Calculated properties

According to r2SCAN, static, by perturbation theory, monoclinic Sc₄O₄(OH)₃F [No. 6] has a max. static d_eff (all polarizations parallel) of 1.56 pm/V and a powder-averaged static SHG coefficient of 0.88 pm/V.

According to r2SCAN+rVV10, TiW2NiB3 [C2/m] has a ΔHf of -0.63 eV per atom.

At the DFT-r2SCAN level, monoclinic LaCuTeSe [No. 11] shows a static relative permittivity of 17.8.

At the DFT-r2SCAN level, tetragonal KBH₄ [No. 115] shows a cell volume per atom of 11.9 Å3/atom. As measured, KBH4 (P42/nmc) has a volume of 12.01 Å³/atom (diffraction).

According to DFT (LDA), Nb2OsIrSn2 [R3m] has a theoretical density of 11.56 g cm⁻³ and a N(EF) of 0.84 per eV per atom.

At the at 0 K, r2SCAN level, rhombohedral ordered Cs₀.₅Rb₀.₅PbF₃ [No. 146] shows a largest clamped electro-optic coefficient of 9.70 pm/V, a maximum n³r (clamped) of 43.2 pm/V and a maximum clamped electro-optic figure of merit n³r/ε (ε along the field) of 3.40 pm/V.

At the DFT-r2SCAN level, spinel Sn₃N₄ shows a ΔHf of 0.08 eV per atom.

At the DFT-PBEsol level, orthorhombic CaPtGe [No. 62] shows a theoretical density of 8.87 g cm⁻³ and a N(EF) of 0.43 per eV per atom.